{"formula": "Na2NiO2", "sg": "Immm", "case": "[100] axis strained uniaxially by +2%", "xc": "DFT-LDA", "volume per atom [Å³ per atom]": 12, "expt.": "unstrained Na2NiO2 (Cmc21): volume 11.84 Å³/atom (diffraction)"}
{"formula": "SrCdSbF", "sg": "P4/nmm", "xc": "DFT-LDA", "volume per atom [Å³ per atom]": 22}
{"formula": "Pb2ZrTiO6", "sg": "P4/mmm", "xc": "DFT (PBE)", "softest optical mode frequency at q = 0 (negative if unstable) [1/cm]": -231.9, "direction-averaged optical dielectric constant": 7.492, "expt.": "PbZr0.5Ti0.5O3 (perovskite, P4mm): electronic permittivity 5.64 (film, spectroscopic ellipsometry)"}
{"formula": "ordered Hf0.5Zr0.25Ti0.25S2", "sg": "Pmm2", "case": "at 4.5 GPa", "xc": "DFT (PBEsol)", "conduction-band effective mass [m_0]": 0.24}
{"formula": "Li2SbAsO6", "sg": "R-3", "case": "R-3-ordered, unlike-pair fraction 0%", "xc": "r2SCAN meta-GGA", "volume per atom [Å³ per atom]": 10}
{"formula": "TaW3S2Se6", "sg": "Pm", "case": "-0.75% uniaxial strain along [001]", "xc": "PBE+D3(BJ)", "DOS near E_F (about ±0.4 eV) [states/eV per atom]": 0.252, "strain energy per atom [meV/atom]": 0.349, "axial stress under uniaxial loading (tensile positive) [GPa]": -0.593}
{"formula": "cubic potassium chromium trifluoride", "case": "at 8 GPa", "xc": "DFT (PBEsol)", "volume per atom [Å³ per atom]": 13, "expt.": "KCrF3 (I4/mcm) at ambient pressure: volume 14.69 Å³/atom (diffraction)"}
{"formula": "ordered MoS1.75Se0.25", "sg": "R3m", "case": "fixed Sn4S7Se cell", "xc": "DFT (PBE)", "max. atomic spin moment m_s [Bohr magnetons]": 1.457}
{"formula": "Li2Zn3Te4", "sg": "P-43m", "case": "(111)-plane biaxial strain: -0.8%", "xc": "GLLB-SC", "computed electronic band gap [eV]": 2.3}
{"formula": "CaLa2Ti", "sg": "P-3m1", "xc": "optB88-vdW", "remark": "without LO-TO splitting", "highest Γ-point phonon frequency [1/cm]": 170}
{"formula": "ordered Ge0.25Sn0.75O2", "sg": "C2/m", "xc": "DFT (PBE)", "D_calc [g/cc]": 6.494, "nearest-neighbor distance averaged over all atoms [Å]": 1.990, "unit cell dimension a [Å]": 9.438, "b-axis length [Å]": 6.328, "c [Å]": 4.768, "β (conventional cell) [degrees]": 90.24}
{"formula": "CdHgAsCl", "sg": "P3m1", "xc": "optB88-vdW", "heat of formation [eV/atom]": -0.3}